First-principles data

| Crystal | Space group | Functional | Result | experimental value |
|---|---|---|---|---|
| Na2YWO4(PO4) | Ibca | DFT-r2SCAN | zz component of the W electric-field-gradient tensor in its principal axis system -11.9 ×10²¹ V/m²; tungsten electric field gradient (EFG) asymmetry parameter 0.65; zz component of the P electric-field-gradient tensor in its principal axis system 1.38 ×10²¹ V/m²; phosphorus electric field gradient (EFG) asymmetry parameter 0.16 | - |
| C16H14N2OS | P2_1 | r²SCAN+rVV10 shifted to the HSE06 gap | long-wavelength refractive index 1.85; optical dielectric constant 3.43; 589 nm refractive index 1.97; Δn(λ → ∞) 0.253; optical anisotropy Δn (589 nm) 0.422; threshold energy for direct absorption of 1 per micrometer 2.65 eV | - |
| CuZn2GaS4 | I-42m | DFT-r2SCAN | VB1–VB2 splitting 0.02 eV | - |
| BaPd2SbP | I4/mmm | DFT-r2SCAN | electron occupation of the 5p subshell per antimony atom 3.8; Sb 5p-band center vs. E_F (occupied states) -2.89 eV; electron occupation of the 3p subshell per phosphorus atom 3.8; P 3p-band center vs. E_F (occupied states) -3.35 eV | - |
| Y2AgGa | Amm2 | DFT-r2SCAN | unscreened Drude plasma frequency ħω_p 3.24 eV; minimum Drude plasma frequency over polarization directions 2.30 eV; lowest plasmon energy 12.67 eV; −Re(ε)/Im(ε) at a wavelength of 633 nm 0.39; α_s (opaque sample) 43 %; luminous transmittance T_lum for a 10 nm thin film 38 % | - |
| Sc4Rh2Cu3 | C2/m | DFT-r2SCAN | zz component of the Rh electric-field-gradient tensor in its principal axis system -9.13 ×10²¹ V/m²; rhodium electric field gradient (EFG) asymmetry parameter 0.18 | - |
| TiTa2Pt | Ama2 | DFT-r2SCAN | width of the hyperbolic frequency range 0.00 eV; mean ε2 over 800–2500 nm (interband only, no Drude term) 54 | - |
| Ba3MgSn2 | Ibam | DFT-r2SCAN | hull distance 82 meV/atom; atomization energy per atom 3.04 eV per atom; theoretical density 4.60 g/cm3; ΔE_f with SOC -0.654 eV per atom | - |
| Ce2AgBr8 | C2/m | r²SCAN+rVV10 | μ_0M 0.036 T; electron spin polarisation at ε_F 100 % | - |
| BaTaH7 | P2_1 | DFT-r2SCAN | theoretical density 5.60 g/cm3 | - |
| MgAg2Ga8 | C2/m | DFT-r2SCAN | wavelength of the dip in reflectivity 530 nm; minimum reflectance of the dip 70 % | - |
| Y4NiSb | P2_1/m | DFT-r2SCAN | orbital-resolved DOS at E_F for Y 4d (eV⁻¹ per Y atom) 0.69; orbital-resolved DOS at E_F for Ni 3d (eV⁻¹ per Ni atom) 0.24; orbital-resolved DOS at E_F for Sb 5s (eV⁻¹ per Sb atom) 0.011; orbital-resolved DOS at E_F for Sb 5p (eV⁻¹ per Sb atom) 0.11 | - |
| PbInPuBr6 | P-31c | r²SCAN+U | mean atomic volume 39 Å3/atom | - |
| orthorhombic chromium(III) vanadate | Cmcm | r²SCAN+U | bandgap pressure coefficient α_P -11.1 meV/GPa; theoretical derivative of the band gap with respect to ln V 1.15 eV; theoretical change in the smallest direct energy gap per unit volumetric strain 1.45 eV; logarithmic volume derivative of the magnetic moment 0.19; bulk modulus −V(∂P/∂V) 103 GPa | bulk modulus = 63 GPa (orthorhombic CrVO4-type (phase III), 300 K, high-pressure powder XRD); CrVO4 (phase II): pressure slope of the gap = 1.9 meV/GPa (optical absorption) |
| C11H13N2O2PS | P-1 | r²SCAN+rVV10 shifted to the HSE06 gap | index of refraction at 45° to the a-axis for a wavelength of 589 nm 1.67; 589 nm refractive index for polarization 46° off the c-axis 1.87; n(589 nm) at 25° from the b axis 1.93 | - |
| Zr2RuIn | P2/m | DFT-r2SCAN | orbital-resolved DOS at E_F for Zr 4d (eV⁻¹ per Zr atom) 0.97; orbital-resolved DOS at E_F for Ru 4d (eV⁻¹ per Ru atom) 0.37; orbital-resolved DOS at E_F for In 5s (eV⁻¹ per In atom) 0.009; orbital-resolved DOS at E_F for In 5p (eV⁻¹ per In atom) 0.21 | - |